{"compound": "Y2CuGe3", "space_group": "Fmmm", "method": "r²SCAN+rVV10", "mean atomic volume [A^3/atom]": 20}
{"compound": "orthorhombic perovskite sodium tantalum oxide", "space_group": "#62", "method": "r2SCAN", "remark": "no self-trapped carrier was found", "stabilization energy due to electron self-trapping [eV]": 0.00}
{"compound": "Co7SnB16O32", "space_group": "C2", "method": "r²SCAN+U", "maximum local moment m_max [μ_B]": 2.64, "magnetization [T]": 0.08, "energy by which FM order is favored over the best competing order [meV per magnetic atom]": -4}
{"compound": "HgSnS3", "space_group": "#9", "method": "HSE06", "computed Eg (direct) [eV]": 2.07, "computed SOC-corrected band gap [eV]": 2.02}
{"compound": "CaV3O8(10-2) slab", "space_group": "#11", "method": "r²SCAN+U", "surface formation energy [J/m2]": 0.6}
{"compound": "G-phase Nb6Co16Ge7(111) slab", "method": "r2SCAN", "remark": "on the NbCo side of (111), next to Co and Nb", "H2O dissociation barrier relative to the adsorbed molecule at the r2SCAN level [eV]": 0.33, "r2SCAN transition-state energy for H2O dissociation [eV]": -0.596, "H2O dissociated-state energy with the fragments next to each other (r2SCAN meta-GGA) [eV]": -2.69}
{"compound": "Y3InO6", "space_group": "#206", "method": "r²SCAN+rVV10", "volumetric mass density [g/cm^3]": 5.51, "energy relative to competing phases [meV per atom]": 31, "cohesive energy Ec [eV per atom]": 6.66}
{"compound": "Cd3V2O8", "space_group": "Cmce", "method": "r2SCAN", "B0 [GPa]": 103}
{"compound": "Nd2CuSnO6", "space_group": "#11", "method": "r2SCAN", "formation energy from the elements [eV per atom]": -2.6}
{"compound": "Hf3Cu4Si2", "space_group": "#189", "method": "r2SCAN", "shear modulus of elasticity [GPa]": 90, "Young's modulus of elasticity [GPa]": 228}
{"compound": "Ca2LaGa4", "space_group": "#71", "method": "r2SCAN", "formation energy from the elements [eV per atom]": -0.7}
{"compound": "K2BaMg(PO4)2(0001) slab", "space_group": "#164", "method": "r2SCAN", "surface formation energy [J/m2]": 0.8}
{"compound": "Hf3Zr5N8", "space_group": "R-3m", "method": "r2SCAN", "mean atomic volume [A^3/atom]": 12}
{"compound": "Pd2HfGa(11-22) slab", "space_group": "#194", "method": "r2SCAN", "vacuum work function [eV]": 4.1}
{"compound": "Ga2AlN3", "space_group": "#36", "experimental value": "Ga2AlN3 (alloy, P63mc): band gap 4.09 eV (film, photoluminescence peak)", "method": "G0W0 with spin-orbit coupling", "computed VBM–CBM gap [eV]": 4.5}
{"compound": "ZrNbC2", "space_group": "#166", "method": "r2SCAN", "mean atomic volume [A^3/atom]": 12}
{"compound": "NaBeMnF5", "space_group": "#2", "method": "r²SCAN+U", "net magnetization [μB per atom]": 0.0}
{"compound": "Ga2SiTe", "space_group": "#122", "system": "F interstitial defect (F_i)", "method": "r²SCAN+rVV10", "relaxation volume Ω_rel of an interstitial fluorine atom [Å3]": 5.5, "change in total magnetization of the cell upon insertion of one F atom [μ_B]": 0.00}
{"compound": "Cs2Ga2As2O", "space_group": "C2/m", "method": "r²SCAN+rVV10", "B0 [GPa]": 35}
{"compound": "stannite Cu2CdSiTe4", "space_group": "I-42m", "method": "the study of doping limits (r²SCAN, against HSE06's band edges)", "n-type doping limit below the CBM [eV]": 0.703, "p-type Fermi level limit above Ev [eV]": -0.05}
{"compound": "ScHf5N4", "space_group": "#12", "system": "O interstitial defect (O_i)", "method": "r2SCAN", "remark": "with one N atom pushed out of its site, with the framework broken", "Eb of one added O atom [eV]": 5.61}
{"compound": "Pd6S", "space_group": "#163", "method": "RPBE", "RPBE adsorption energy of O [eV]": 1.326}
{"compound": "Cu2CdSiSe4", "space_group": "#121", "method": "r2SCAN", "B0 [GPa]": 67}
{"compound": "Cd2Ge2AsP3", "space_group": "#5", "system": "Se interstitial defect (Se_i)", "method": "r²SCAN, against HSE06's band edges", "donor CTL below the CB minimum [eV]": 1.27, "min(ET − EV, EC − ET) for the deepest defect level [eV]": 0.07}